Calculated properties

With WC, we obtain for Ni2Ge3 (#164) (remark: doubtful: it relaxed to a cell whose proportions differ from the given one's by over 8%) a density of states N(E) averaged over approximately EF ± 0.2 eV of 0.525 states/eV per atom.
Calculations on ordered YIn1.5Ga0.5N3 (#8) with PET-MAD-S 1.6 (machine-learned potential) yield a mean atomic volume of 15.7 Å³ per atom.
With PBEsol, we obtain for PbZrO3 (Amm2) (-1% biaxial strain in the (010) plane) an energy difference ΔE with respect to the unstrained lattice of 2.240 meV atom⁻¹ and an avg. in-plane stress (+ = tension) of -2.248 GPa.
Calculations on vacancy-ordered double perovskite Cs2SnCl6 (#225) (under biaxial strain of +1.5% in the (001) plane) with PBEsol yield a mean atomic volume of 31.3 Å³ per atom. Experimentally, unstrained Cs2SnCl6 (Fm-3m) has a volume of 30.77 Å³/atom (diffraction).